First-principles data

We ran GLLB-SC on Ge₄S₂SeTe in Pm, #6 ((001) biaxial strain, ε = -1%) and found that its hole effective mass mh* harmonically averaged over directions is 0.726 m₀.
We ran DFT (LDA) on VCl₂ (vanadium chloride) in C2/m, #12 ((001) biaxial strain, ε = -2%) (remark: doubtful) and found that its hole effective mass mh* harmonically averaged over directions is 8.253 m₀.
We ran DFT-PBE on a two-dimensional crystal of SnBiInTe₄ (tin bismuth indium telluride) and found that its theoretical band gap is 0.32 eV.
When InGa₂N₃ (indium gallium nitride) in C222₁, #20 is calculated with GFN1-xTB (tight binding), the ΔE vs. I4̄m2 order is -13.55 meV/atom.
When Sr₂AlNbO₆ (strontium aluminum niobium oxide) in P4/mmm, #123 is calculated with B3LYP, the theoretical band gap is 2.13 eV.
We ran DFT-PBEsol on SnHf₂SiO₈ in Imm2, #44 and found that its ΔE vs. Immm order is 24.38 meV/atom.
When Sn₂SSe in Pmm2, #25 (biaxially strained by +2% in the (001) plane, cell otherwise fixed) is calculated with DFT-PBE, the strain-induced change in total energy is 6.425 meV/atom and the average in-plane stress (tensile positive) is 1.972 GPa.
We ran PW91 on Fe2Co3Au3 in Pmmm (remark: doubtful: it includes the strain energy of another functional's geometry) and found that its formation energy per atom is 0.17 eV/atom.
We ran DFT-PBE on LaNiGeSi in Pnma and found that its formation energy per atom is -0.75 eV/atom.
We ran DFT (LDA) on antiperovskite Ca₃PbO (remark: doubtful) and found that its minimum optical phonon frequency ω_min at the Γ point (imaginary modes negative) is 105.7 cm-1.
When YSiGeNbS₈ in I4̄m2, #119 ((001) biaxial strain, ε = -1%) is calculated with DFT (LDA), the strain-induced change in total energy is 2.174 meV/atom and the average in-plane stress (tensile positive) is -1.594 GPa.
When Si3GeSn2 in Cm is calculated with DFT-PBE, the mean atomic volume is 25.5 A^3/atom.
When Co3Pt3Cu2 in R3m is calculated with EAM (force field) (remark: without LO-TO splitting), the highest-frequency Γ mode without LO–TO splitting is 287 cm-1.
We ran DFT-PBE on Zr₂InS₃ (zirconium indium sulfide) in P3̄m1, #164 (at p = 1 GPa) and found that its theoretical band gap is 0.00 eV.
When CoCu₂In intermetallic in P4/mmm, #123 is calculated with DFT-PBE, the crystallographic density Dx is 9.109 g/cm^3, the average nearest-neighbor distance is 2.634 Å, the unit cell dimension a is 3.725 Å, the unit cell dimension c is 3.954 Å and the mean distance d_avg of the 14 nearest atoms from the In site is 2.836 Å.
When YScGaN₃ (yttrium scandium gallium nitride) in Cm, #8 ((001) biaxial strain, ε = -3%) is calculated with DFT-PBE, the hole effective mass mh* harmonically averaged over directions is 0.331 m₀.
We ran TPSS on Hg₂SSe in P3m1, #156 and found that its formation energy per atom is -0.14 eV/atom.
When wurtzite GaP in P63mc is calculated with GW (G0W0 from LDA), the theoretical Eg (direct) is 1.972 eV. As measured, GaP (P63mc) has a band gap of 2.19 eV (nanostructure, film, 10 K, photoluminescence excitation).
We ran DFT-PBE on Li₃BiO₄ (lithium bismuth oxide) in Pmn2₁, #31 and found that its conduction-band effective mass is 0.52 m₀.
We ran PET-OMat-S (machine-learned potential) on LaAgO₂ (lanthanum silver oxide) in R3̄m, #166 (at p = 10 GPa) and found that its mean atomic volume is 18.0 A^3/atom.
We ran rev-vdW-DF2 on WVSe2Te2 in P3m1 (on the lattice of WMoSe2Te2) and found that its D(E) averaged from about 0.4 eV below to about 0.4 eV above EF is 0.364 states/eV per atom, its electron spin polarization in an energy window around EF is -21.95 % and its maximum spin magnetic moment on a single atom is 0.815 Bohr magnetons.
We ran MACE-MPA-0 (machine-learned potential) on CaCeZr2O7 in Imma (+3% biaxial strain in the (100) plane) and found that its mean atomic volume is 14.4 A^3/atom.
We ran DFT-PBEsol on Sc₃InB (scandium indium boride) in Pm3̄m, #221 (at the lattice parameters of Sc₃InN) and found that its isotropically averaged Drude plasma energy is 2.926 eV, its orientationally averaged ρλ figure of merit is 14.61 10⁻¹⁶ Ω m², its ν (Hill average) is 0.279, its longitudinal sound velocity vl (polycrystalline) is 6.717 km s⁻¹, its transverse wave speed cT in a polycrystalline solid is 3.721 km s⁻¹ and its Debye temperature ΘD from the average sound velocity is 477.5 K.
When Cu₂InGaSe₄ (copper indium gallium selenide) in I4̄, #82 ((100) biaxial strain, ε = +1.5%) is calculated with DFT-PBE, the strain-induced change in total energy is 2.018 meV/atom and the average in-plane stress (tensile positive) is 0.854 GPa.